ordered Ba0.5Ca0.5SrZnBi2 (Cm), -1.5% biaxial strain in the (001) plane / GGA-PBEsol / strain-induced change in total energy 2.699 meV atom⁻¹ / avg. in-plane stress (+ = tension) -0.857 GPa
CdPb3S2SeTe (I4mm) / PET-MAD-S 1.6 (machine-learned potential) (remark: without LO-TO splitting) / top zone-centre optical mode 243 cm^-1
Hf4SnS5Se5 (P3m1) / rVV10 / computed lowest direct bandgap 1.052 eV
Hf2TiGe2 (P4/mbm) / GGA-PBEsol (remark: without LO-TO splitting) / top zone-centre optical mode 274 cm^-1
Y3AgPd2Si2Ge (Amm2), +1% uniaxial strain along [100] / LAK / computed E_gap 0.0 eV
LaLuCu2O6 (R32) / BEEF-vdW / mean atomic volume 12 Å3/atom
orthorhombic calcium zirconium trioxide, +1.6% uniaxial strain along [010] / GGA-PBEsol / mean atomic volume 13 Å3/atom [expt.: unstrained CaZrO3 (Pnma): volume 12.87 Å³/atom (diffraction)]
Zr2SOH2Br2 (Pm), +1.2% shear strain between [100] and [010] / rev-vdW-DF2 / median energy of optical transitions 5.378 eV / strain-induced change in total energy 0.520 meV atom⁻¹ / shear component of the stress tensor 0.818 GPa
Zn7CuO8 (P4/mmm), -1% biaxial strain in the (110) plane / HSE06 hybrid DFT (remark: doubtful) / computed E_gap 1.1 eV
In6P3AsSb2 (P3m1), +2% uniaxial strain along [0001] / MS2 / computed E_gap 0.0 eV
GaAl2B2As5 (R3m), on the lattice of InAl2B2As5 / HSE06 hybrid DFT / computed lowest direct bandgap 0.923 eV
Li2NbVS4 (P-6m2) / DFT-LDA / elastic Debye temperature θD 545.1 K